When Ga on Ge's site in HgZnGe2O6 in C2/c is calculated with r²SCAN, against HSE06's band edges, the defect's acceptor level, above the valence-band top is 1.01 eV and the defect's deepest level, from the nearer band edge is 1.01 eV. We ran r²SCAN on Ga3AlO6 in Cm and found that its net magnetic moment is 0.00 μB/atom. We ran r²SCAN+rVV10 on AlLaCaSiTe2 in R-3m and found that its formation energy is -1.13 eV/atom. We ran HSE06 on Nb3BiNa11KO16 in Cm and found that its calculated least direct gap is 3.95 eV. We ran r²SCAN on W2Os in P42/mnm and found that its density is 20.05 g/cm³, its energy above competing phases is 40 meV/atom, its cohesive energy is 8.00 eV/atom and its states at Fermi level is 0.63 per eV per atom. When Bi2In5Te in Cm is calculated with r²SCAN+rVV10, the formation energy is -0.09 eV/atom. When B4AsP3 in I-42m is calculated with r²SCAN, the volume is 12.1 Å³/atom. When Al2Pt3Pd2(211) surface in Ibam is calculated with r²SCAN, the surface energy is 1.76 J/m2. We ran r²SCAN+rVV10 on GaLiSe2(100) surface in P41212 and found that its ionization energy is 6.36 eV. When the (211) surface of Rb2CdSn2S4 in Iba2 is calculated with r²SCAN, the surface energy is 0.16 J/m2. When RuMo in P-3m1 is calculated with r²SCAN, the density is 11.17 g/cm³, the cohesive energy is 5.82 eV/atom and the states at Fermi level is 0.894 per eV per atom. When Li3NbO4 in I-43m is calculated with r²SCAN, the shear modulus is 65 GPa and the Young's modulus is 161 GPa. We ran r²SCAN+rVV10, against HSE06's band edges on an interstitial H atom in SiSe in Cmc21 and found that its defect's donor level, below the conduction-band bottom is 0.68 eV, its defect's acceptor level, above the valence-band top is 0.34 eV, its defect's deepest level, from the nearer band edge is 0.34 eV and its formation energy of interstitial H⁺ at the valence-band top is 1.41 eV. When ScBeZnMgLiSe5 in Pm is calculated with r²SCAN, the shear modulus is 30 GPa and the Young's modulus is 76 GPa. When a neutral Te vacancy in CuGeAsTe in R3m (Te-rich) is calculated with r²SCAN+rVV10, the formation energy is 1.74 eV. We ran HSE06 on L21 TiRu2Si and found that its calculated least direct gap is 1.26 eV and its calculated band gap with spin-orbit coupling is 0.69 eV. In the lab, TiRu2Si (Fm-3m) shows a band gap of 0.24 eV (polycrystal). We ran r²SCAN on ordered Na1.5Li1.5NbF6 in Ia-3d and found that its calculated band gap is 0.73 eV. We ran r²SCAN on HfHgCuNaO4 in P2/c and found that its calculated band gap is 2.00 eV. When Al5Cu2Mn9 in P4mm is calculated with r²SCAN, the net magnetic moment is 0.37 μB/atom. We ran HSE06 on AgMo2(PO4)3 in C2/c and found that its calculated least direct gap is 1.69 eV. When the (010) surface of ScFeCo in Imma is calculated with r²SCAN, the surface energy is 2.24 J/m2. We ran r²SCAN on CmN in Fm-3m and found that its formation energy is -1.57 eV/atom. When Cu3NiTe4 in I-42m is calculated with r²SCAN+rVV10, the net magnetic moment is 0.00 μB/atom. We ran r²SCAN on Ir3Mo in P63/mmc and found that its formation energy is -0.36 eV/atom. When PtPd14MnS16 in C2 is calculated with r²SCAN, the net magnetic moment is 0.00 μB/atom. We ran r²SCAN on Mn4GeBi in P4/nmm and found that its formation energy is -0.04 eV/atom. We ran r²SCAN on Hg2Ru2Ta3(001) surface in I4/mmm and found that its work function is 4.12 eV. We ran r²SCAN+rVV10 on Ga2Cs3AsSe3 in Pnma and found that its volume is 34.2 Å³/atom. We ran r²SCAN on Ti3O in P6322 and found that its net magnetic moment is 0.00 μB/atom. We ran r²SCAN+rVV10 on Cu2BaO4 in P4/mnc and found that its net magnetic moment is 0.00 μB/atom. We ran r²SCAN+rVV10 on HfCuKTe3 in Cmcm and found that its volume is 28.6 Å³/atom. We ran GGA-PBEsol on the (310) surface of Ti2Ir3Zn in C2/m and found that its surface energy is 2.23 J/m2.